With PBE, we obtain for Al3PAs2 (space group Imm2) (-1% uniaxial strain along [100]) a length of lattice vector a of 3.961 angstrom, a b of 12.00 angstrom, a lattice parameter c of 5.677 angstrom, a theoretical density of 3.222 g/cm^3, a mean nearest-neighbour distance of 2.415 angstrom and a shortest As nearest-neighbour distance of 2.463 angstrom.
With rSCAN, we obtain for TlBr (space group Fm3̄m, no. 225) (on the lattice of TlI) a Poisson's ratio (Voigt–Reuss–Hill average) of 0.239, a longitudinal acoustic velocity (polycrystalline average) of 1.601 km s⁻¹, a speed of sound (shear waves, polycrystal) of 0.937 km s⁻¹ and an elastic Debye temperature θ_D of 87.88 K. When unstrained TlBr (CsCl type, Pm-3m) is measured, the longitudinal speed of sound is 2.142 km/s (single crystal, 298 K, Hill average of single-crystal constants, ultrasonic pulse) and the transverse speed of sound is 1.096 km/s (single crystal, 298 K, Hill average of single-crystal constants, ultrasonic pulse). When unstrained TlBr (Pm-3m) is measured, the Poisson's ratio is 0.32. When unstrained TlBr (cubic, Pm-3m) is measured, the Debye temperature is 116 K (single crystal).
With PBEsol, we obtain for Si₂GeN₄ (space group P2₁/m, no. 11) (+2% uniaxial strain along [010], other dimensions held) a mean nearest-neighbour distance of 1.757 angstrom, a shortest Ge nearest-neighbour distance of 1.834 angstrom and a maximum distance from Ge to its first-shell neighbors of 1.859 angstrom.
Calculations on rutile NiF₂ with SevenNet-l3i5 (machine-learned potential) yield an atomic volume of 11.5 Å3/atom. Experiment gives it a volume of 11.11 Å³/atom (diffraction).
With PBEsol, we obtain for V₂O₃ (space group R3̄m, no. 166) (at 4 GPa) an atomic volume of 16.4 Å3/atom. As measured, V2O3 (R-3c) at ambient pressure has a volume of 9.91 Å³/atom (diffraction).
Calculations on Ta₂O₅ (space group Cmmm, no. 65) (+1% biaxial strain in the (001) plane) with HSE06@PBE yield a calculated band gap of 3.96 eV. When unstrained Ta2O5 (Amm2) is measured, the band gap is 4.0 eV (powder, diffuse reflectance).
With revPBE, we obtain for CsCl-type ZrCu (-1.5% biaxial strain in the (111) plane) a near-Fermi-level density of states (DOS, window half-width ≈ 0.2 eV) of 1.253 states/eV per atom, a ⟨v_F⟩ of 3.053 10⁵ m/s, a spin polarization ratio near the Fermi energy of -9.04 % and a max. atomic spin moment m_s of 0.292 Bohr magnetons.
With PBEsol, we obtain for cubic LaCoO3 (space group Pm-3m) (at 3 GPa) a length of lattice vector a of 3.763 angstrom, a theoretical density of 7.664 g/cm^3 and a mean nearest-neighbour distance of 2.037 angstrom. When LaCoO3 (Pm-3m) at ambient pressure is measured, a = 3.82 Å (diffraction). When LaCoO3 (R-3c) at ambient pressure is measured, the density is 7280 kg/m³ (298 K, from lattice constants).
Calculations on BeNaRbF₄ (space group P6₃, no. 173) with r²SCAN yield a formation energy from the elements of -3.26 eV atom⁻¹.
With PBE, we obtain for GeSi₅N₈ (space group Pm, no. 6) (-2% uniaxial strain along [100]) a direction-averaged hole mass m_h (harmonic mean) of 1.103 m₀, a total energy per atom referenced to zero strain of 3.956 meV per atom and a uniaxial normal stress (compression negative) of -5.492 GPa.
Calculations on CsBr (space group Pm3̄m, no. 221) (on the lattice of CsI) with PBE0@PBE yield a calculated band gap of 5.54 eV. In the lab, unstrained CsBr (CsCl type, Pm-3m) shows a band gap of 7.3 eV (mostly low-temperature values).
With PBEsol, we obtain for Zn₄Mg₃S₃Se₄ (space group Imm2, no. 44) (-1.5% biaxial strain in the (001) plane) a direction-averaged hole mass m_h (harmonic mean) of 0.442 m₀, a total energy per atom referenced to zero strain of 2.284 meV per atom and an avg. in-plane stress (+ = tension) of -1.054 GPa.